TiCr3Al2C2 in P3m1, +3% uniaxial strain along [11-20] / DFT (PBEsol) / mean strain normal to the load axis -0.633 %
ZrFe6Ge6 in P6/mmm, +2.4% biaxial strain in the (11-20) plane / DFT-LDA / net magnetization 0.87 μ_B/atom
HfZr3O8 in P-4m2, +1% uniaxial strain along [110] / DFT (PBE) / calculated Eg^dir 4.155 eV
α-tungsten trioxide in P4/nmm, -1.5% biaxial strain in the (110) plane / MACE-MPA-0 (machine-learned potential) / energy difference ΔE with respect to the unstrained lattice 9.794 meV per atom / average in-plane stress (tensile positive) -7.659 GPa
Ga2PAs in P3m1 / DFT (PBEsol) / a-axis lattice constant 3.909 Å / lattice parameter c 6.446 Å / calculated density 4.777 g/cc / average nearest-neighbor distance ⟨dNN⟩ 2.381 Å / min. Ga–1NN distance 2.363 Å / first-shell Ga bond distance (max.) 2.454 Å
W2SSe3 in C2/m, +3% biaxial strain in the (100) plane / r²SCAN+D3(BJ) / energy difference ΔE with respect to the unstrained lattice 26.69 meV per atom / average in-plane stress (tensile positive) 6.925 GPa
theta-alumina, -2% biaxial strain in the (001) plane / DFT (PBEsol) (remark: doubtful) / energy difference ΔE with respect to the unstrained lattice 9.096 meV per atom
2H-copper indium oxide / DFT-LDA (remark: doubtful: it includes the strain energy of another functional's geometry) / formation energy from the elements -1.37 eV per atom
Mg2CdZnO4 in Pm / SevenNet-l3i5 (machine-learned potential) / formation energy from the elements -1.90 eV per atom
B2 PdCu / DFT (PBEsol) / ⟨vF⟩ 3.713 10⁵ m/s
silver niobate in Pm-3m / DFT (PBEsol) / average volume per atom 12.3 Å3/atom [lab value: AgNbO3 (Pbcm): volume 12.15 Å³/atom (292 K, diffraction)]
CoNiIn2 in P4/mmm / RPBE / calculated bandgap energy 0.00 eV
In2GaP3 in I-4m2 / GW (G0W0@PBE) / calculated bandgap energy 1.50 eV
In4Al2As5Sb in Cm, -2% biaxial strain in the (100) plane / DFT (PBEsol) / calculated Eg^dir 0.172 eV
TiNb3O8 in Immm, -1% biaxial strain in the (001) plane / DFT (PBEsol) / average volume per atom 11.2 Å3/atom
GeSe, sheet / DFT (PBEsol) / a-axis lattice constant 3.943 Å / unit-cell parameter b 4.064 Å / average nearest-neighbor distance ⟨dNN⟩ 2.503 Å / thickness excluding van der Waals radii 2.645 Å / min. Se–1NN distance 2.503 Å / first-shell Se bond distance (max.) 2.667 Å